Task: estimate the GGA-PBEsol result for Cs2NaBr3 (P-3m1).
Answer: me* 0.35 m_0

Q: What does PET-OMat-S (machine-learned potential) give for CsW3O9 (P6/mmm) (at 2.5 GPa)?
A: The cell volume per atom is 14.5 Å³/atom.

Q: What does GGA-PBE give for MgPtO2 (R-3m)?
A: The computed band-gap energy is 0.00 eV.

Task: estimate the GW (G₀W₀@LDA) result for ordered AlP0.5As0.5 (R3m).
Answer: computed Eg^dir 2.574 eV

Q: What does GGA-PBE give for anatase TiO2 (I41/amd) (-2.25% uniaxial strain along [001]) (remark: without LO-TO splitting)?
A: The ω_max(Γ) is 592 cm⁻¹.
In the lab, unstrained TiO2 (anatase, I41/amd) shows a highest zone-centre phonon of 639 cm⁻¹ (powder, Raman).

Q: What does SCAN give for GeSe (F-43m)?
A: The computed band-gap energy is 0.00 eV.
In experiments on GeSe (orthorhombic distorted rocksalt, Pnma), the band gap is 1.1 eV.

Task: estimate the SevenNet-l3i5+D3(BJ) (machine-learned potential) result for Ga2CS (R3m) (remark: without LO-TO splitting).
Answer: ω_max(Γ) 603 cm⁻¹

Task: estimate the AM05 result for Sn2GeSiO8 (P-4m2).
Answer: cell volume per atom 24.2 Å³/atom

Task: estimate the GGA-PBEsol result for Na3CuI4 (P-43m) (remark: doubtful: it includes the strain energy of another functional's geometry).
Answer: ΔEf -1.04 eV/atom

Q: What does GGA-PBEsol give for MgIn2HfO6 (P-3m1) (+0.75% uniaxial strain along [11-20]) (remark: without LO-TO splitting)?
A: The ω_max(Γ) is 664 cm⁻¹.

Task: estimate the GGA-PBEsol result for IrNi7Ge2Si6 (Pm).
Answer: near-Fermi-level density of states (DOS, window half-width ≈ 0.4 eV) 0.299 states/eV per atom

Q: What does PET-MAD-S 1.6 (machine-learned potential) give for ZnSiN2 (Ima2)?
A: The softest optical mode frequency at q = 0 (negative if unstable) is -230.2 cm⁻¹.

Task: estimate the PET-MAD-S 1.6 (machine-learned potential) result for Hf2VCN2 (Immm).
Answer: isotropic shear modulus μ (Hill approximation) 138.7 GPa, VRH-averaged elastic modulus E 349.6 GPa, ν (Hill average) 0.260, polycrystalline longitudinal elastic wave velocity vl 6.159 km s⁻¹, polycrystalline transverse sound velocity 3.508 km s⁻¹ and Debye temperature derived from elastic moduli 522.0 K

Q: What does GGA-PBEsol give for L12 FeNi3?
A: The net magnetization is 1.20 μ_B/atom.
In experiments on it, the saturation moment per atom is 1.22 μB (single crystal, 300 K, atomically ordered, volume magnetization).

Q: What does GGA-PBE give for La6CoHg22 (Fm-3m)?
A: The largest single-site spin moment (m_max) is 1.680 μB.

Task: estimate the GGA-PBE result for GaAl2AsSb2 (P3m1) (-2.25% biaxial strain in the (0001) plane).
Answer: cell volume per atom 26.9 Å³/atom

Q: What does GGA-PBEsol give for Ruddlesden–Popper Li2SrNb2O7 (I4/mmm) (-3% biaxial strain in the (001) plane)?
A: The computed band-gap energy is 1.48 eV.

Q: What does GGA-PBE give for LaSc2N3 (P-3m1)?
A: The cell volume per atom is 13.7 Å³/atom.

Q: What does PET-MAD-S 1.6 (machine-learned potential) give for B2 AlNi (remark: without LO-TO splitting)?
A: The ω_max(Γ) is 303 cm⁻¹.

Task: estimate the GGA-PBE result for Cd5S2SeTe2 (I-4m2) (-1.2% uniaxial strain along [001]).
Answer: cell volume per atom 30.6 Å³/atom

Q: What does r2SCAN+D4 give for ordered In0.5Ga0.5Se (P-6m2) (remark: doubtful: it includes the strain energy of another functional's geometry)?
A: The ΔEf is -0.65 eV/atom.

Task: estimate the PET-OMAD-S (machine-learned potential) result for CuCo2AlO4 (C2/m) (+0.75% biaxial strain in the (001) plane).
Answer: cell volume per atom 9.9 Å³/atom

Q: What does GGA-PBE give for PtPdRu2Si4 (Pm)?
A: The theoretical density is 8.955 g/cm^3, the mean nearest-neighbour distance is 2.429 angstrom, the a is 5.612 angstrom, the b lattice parameter is 3.161 angstrom, the lattice parameter c is 6.439 angstrom and the β (conventional cell) is 90.10 °.

Q: What does LDA give for a two-dimensional (2D) nanosheet of SnSSe (remark: doubtful)?
A: The ionization potential (IP) is 6.44 eV.

Task: estimate the GGA-PBEsol result for InGa2P3 (P3m1).
Answer: theoretical density 4.406 g/cm^3, mean nearest-neighbour distance 2.380 angstrom, a 3.945 angstrom, lattice parameter c 9.707 angstrom and average distance from the P site to its 4 nearest neighbors 2.421 angstrom

Q: What does MACE-MPA-0 (machine-learned potential) give for Fe2Co4SbSi (R-3m)?
A: The bulk modulus B0 is 202 GPa.

Task: estimate the GGA-PBEsol result for Ir4NiSi10 (I4/m).
Answer: near-Fermi-level density of states (DOS, window half-width ≈ 0.4 eV) 0.294 states/eV per atom

Q: What does r2SCAN+rVV10 give for Ru3Co2Al5 (P2/m) (+1.5% uniaxial strain along [100])?
A: The near-Fermi-level density of states (DOS, window half-width ≈ 0.2 eV) is 0.552 states/eV per atom.

Q: What does GGA-PBE give for In4Al4P4Sb3As (R3m) (-1% biaxial strain in the (0001) plane) (remark: without LO-TO splitting)?
A: The ω_max(Γ) is 408 cm⁻¹.

Task: estimate the r²SCAN result for ordered InTe0.5S0.5 (Fmmm) (-1.6% uniaxial strain along [001]).
Answer: cell volume per atom 29.9 Å³/atom

Q: What does LDA give for Y5GaN6 (P-6m2) (remark: doubtful)?
A: The me* is 0.37 m_0.

Q: What does r²SCAN give for K2Au3 (Immm) (+3.6% biaxial strain in the (001) plane)?
A: The a is 5.081 angstrom, the b lattice parameter is 5.697 angstrom, the lattice parameter c is 9.781 angstrom, the theoretical density is 7.849 g/cm^3, the mean nearest-neighbour distance is 3.045 angstrom and the shortest K nearest-neighbour distance is 3.335 angstrom.
In the lab, K2Au3 (Immm) shows a = 4.875, b = 5.545, c = 10.004 Å (diffraction, on the paper's own axes).